DFT results

According to PET-OMAD-S+D3(BJ) (machine-learned potential), Sn3SeS5 in R3 (-2.25% uniaxial strain along [11-20]) has a V/N of 21.3 Å³ per atom.
At the PBE0+SOC level, SrCaNI in No. 164 shows a calculated smallest valence-to-conduction band gap at the same k-point of 3.728 eV.
At the PBEsol level, β-cristobalite SiO2 in No. 122 (under uniaxial strain of +1% in the [110] direction) (remark: without LO-TO splitting) shows a highest optical phonon frequency at Γ of 1114 cm-1. Experimentally, unstrained SiO2 (rutile (stishovite), P42/mnm) has a highest zone-centre phonon of 967 cm⁻¹ (Raman scattering).
At the PBEsol level, LaAuSb2 in No. 129 (lattice parameters set to LaCoSb2 values) (remark: without LO-TO splitting) shows a highest optical phonon frequency at Γ of 179 cm-1.
At the LDA level, ordered WSe1.5Te0.5 in No. 156 ((0001) in-plane biaxial strain of -1.5%) shows a V/N of 20.2 Å³ per atom.
According to HSE12, CoRh in Amm2 (on the lattice of FeCo) (remark: doubtful: it relaxed to a cell whose proportions differ from the given one's by over 8%) has a near-Fermi-level density of states (DOS, window half-width ≈ 0.2 eV) of 0.237 states/eV per atom, a degree of spin polarisation around EF of -31.07 % and a highest spin magnetic moment among all atomic sites of 2.439 μ_B.
According to optB88-vdW, ordered Zr0.5Hf0.5N in No. 59 (remark: doubtful: it includes the strain energy of another functional's geometry) has an enthalpy of formation of -2.17 eV/atom.
According to r²SCAN, Al2SSe2 in No. 9 has a hole conductivity effective mass (directional harmonic mean) of 1.581 mₑ.
At the r²SCAN level, Rb2PtSe2 in Immm (+3.6% biaxial strain in the (100) plane) shows a lowest q = 0 optical phonon frequency ν_opt (minus sign if imaginary) of 45.02 cm-1, a mean electronic dielectric constant ε∞ of 5.177 and a static refractive index n(0) averaged over directions of 2.275.
At the HSE06 level, AgZnAlSe3 in Cm shows a calculated bandgap energy of 1.62 eV.
At the rVV10 level, ordered Sr0.5Ca0.5I2 in No. 10 ((100) in-plane biaxial strain of -1%) shows a lowest q = 0 optical phonon frequency ν_opt (minus sign if imaginary) of 38.86 cm-1.
According to PBEsol, Fr2AuCl5 in No. 123 (remark: without LO-TO splitting) has a highest optical phonon frequency at Γ of 279 cm-1.
According to HSE06, FrOsF6 in R-3m (+2% biaxial strain in the (10-10) plane) has a lattice parameter c of 8.602 angstrom, a ρ of 5.115 g/cm³, an average nearest-neighbor distance of 2.047 angstrom, a shortest F–neighbor distance in the first coordination shell of 1.880 angstrom, a longest F–X distance (X = first-shell neighbor) of 1.881 angstrom and an ε⊥ (normal to the (10-10) plane) of -1.201 %.
At the PBEsol level, In4As3Bi in No. 215 (remark: without LO-TO splitting) shows a highest optical phonon frequency at Γ of 198 cm-1.
According to DD-RSH-CAM, ZnInGaS3Te in No. 1 has a calculated bandgap energy of 2.73 eV.
According to PBEsol, Ga2TeSSe in No. 9 has an enthalpy of formation of -0.48 eV/atom.
According to M06-SX, RbSrCO3F in No. 187 ((10-10) in-plane biaxial strain of -1%) has a calculated smallest valence-to-conduction band gap at the same k-point of 6.213 eV.
According to LDA, Rb2ZnCl4 in I4/mmm has a lowest q = 0 optical phonon frequency ν_opt (minus sign if imaginary) of 60.11 cm-1, a mean electronic dielectric constant ε∞ of 3.152, a static refractive index n(0) averaged over directions of 1.776 and a ne − no of -0.048.
According to PBEsol+DMFT, V2MoTe6 in No. 12 has a largest long-lived d-shell local moment in the paramagnetic state of 0.301 μ_B, a largest instantaneous d-shell magnetic moment of 1.933 μ_B and a quasi-particle mass in units of the bare band mass of 1.238.
At the LC-ωPBE level, BaSrZrPdO6 in No. 216 shows a calculated bandgap energy of 8.60 eV.
According to HSE06, Li2ZnSiS4 in No. 82 has a calculated bandgap energy of 4.47 eV. In experiments on Li2ZnSiS4 (orthorhombic), the band gap is 3.9 eV.
At the r²SCAN level, Ca4PbO5 in No. 79 (lattice parameters set to Sr4PbO5 values) shows a calculated bandgap energy of 3.25 eV.
According to r2SCAN+D3(BJ), 1T-HfS2 in No. 164 has a lattice thermal conductivity at room temperature, averaged over x, y and z of 13.84 W/m-K, a κL perpendicular to c at room temperature of 19.10 W/m-K, a phonon thermal conductivity along the c-axis at room temperature of 3.311 W/m-K and a Tr(κL)/3 at room temperature with zero isotopic mass variance of 13.94 W/m-K.
At the PET-OMAD-S (machine-learned potential) level, PdAlSn in No. 216 shows a V/N of 19.3 Å³ per atom.
At the PBEsol level, CuSc2InN in No. 123 shows a V/N of 15.6 Å³ per atom.
At the r²SCAN level, SrTl2P2 in No. 194 shows a ρ of 6.644 g/cm³, an average nearest-neighbor distance of 2.786 angstrom, a length of lattice vector a of 4.229 angstrom, a lattice parameter c of 18.02 angstrom and an average Tl-site bond length (4 nearest neighbors) of 2.745 angstrom.
At the vdW-DF3-opt2 level, PtS2Cl2 in C2/m (remark: without LO-TO splitting) shows a highest optical phonon frequency at Γ of 428 cm-1.
According to r²SCAN, MgBe3Te4 in No. 215 has a mean electronic dielectric constant ε∞ of 6.371, a static refractive index n(0) averaged over directions of 2.524 and a ne − no of 0.000.
According to PBEsol, Y2AuAg3 in No. 99 has a near-Fermi-level density of states (DOS, window half-width ≈ 0.2 eV) of 0.389 states/eV per atom.
At the rev-vdW-DF2 level, MoSi2 in P4/mmm (on the lattice of MoAl2) shows a near-Fermi-level density of states (DOS, window half-width ≈ 0.2 eV) of 0.628 states/eV per atom.
According to PBEsol, CdPO2Cl in P21/m has a lowest q = 0 optical phonon frequency ν_opt (minus sign if imaginary) of -400.6 cm-1, a mean electronic dielectric constant ε∞ of 4.378 and a static refractive index n(0) averaged over directions of 2.092.
At the HSE06 level, Co2AlGe in No. 123 shows a near-Fermi-level density of states (DOS, window half-width ≈ 0.2 eV) of 0.207 states/eV per atom, a degree of spin polarisation around EF of 8.64 %, an isotropic shear modulus μ (Hill approximation) of 88.14 GPa, a Young's modulus (Voigt–Reuss–Hill average) of 227.1 GPa, a single-crystal elastic constant C11 of 303.2 GPa and a single-crystal elastic constant C12 of 117.3 GPa.